compound, symmetry, system, theory, remark, result, experiment
WSe2, P-6m2, +3% isotropic strain within the (0001) plane, rev-vdW-DF2, -, "hole mass (harmonic mean over directions) 0.818 m_e; energy relative to the unstrained cell 24.09 meV/atom; mean in-plane stress, positive in tension 5.845 GPa", "WSe2 (monolayer, P63/mmc): hole mass = 0.45 m_e (monolayer, temperature dependence of Shubnikov-de Haas oscillation amplitude)"
Li3NbO4, I-42m, -, r²SCAN, -, hole mass (harmonic mean over directions) 2.207 m_e, -
Mo2S2SeTe, P3m1, -, r²SCAN+D3(BJ), -, hole mass (harmonic mean over directions) 0.990 m_e, -
Ba2PbZr3O9, C2, "+3.6% biaxial strain in the (100) plane, other dimensions held", GGA-PBEsol, doubtful, hole mass (harmonic mean over directions) 1.216 m_e, -
Cs4Ag2PBi, Amm2, -, LDA, -, hole mass (harmonic mean over directions) 0.912 m_e, -
TiSi3C4, Amm2, -, GFN1-xTB (tight binding), doubtful, hole mass (harmonic mean over directions) 3.479 m_e, -
ZrTiPd2Si2, R3m, -, GGA-PBEsol, -, hole mass (harmonic mean over directions) 0.769 m_e, -
Si2H4O2SSe, Pc, under 3 GPa, rVV10, -, hole mass (harmonic mean over directions) 3.175 m_e, -
C6Br4F8N2O6, P-1, -, vdW-DF3-opt2, doubtful, hole mass (harmonic mean over directions) 3.818 m_e, -
AgLiCdSiS4, I-4, -, AM05, -, hole mass (harmonic mean over directions) 1.121 m_e, -
GaAlN2, Cm, -, AM05, -, hole mass (harmonic mean over directions) 0.594 m_e, -
K3SeF, Pm-3m, on the lattice of K3TeF, PBEsol+D3(BJ), -, hole mass (harmonic mean over directions) 0.814 m_e; shear modulus (Hill average) 14.82 GPa; Young's modulus (Hill average) 35.47 GPa; elastic constant C11 47.79 GPa; elastic constant C12 5.31 GPa, -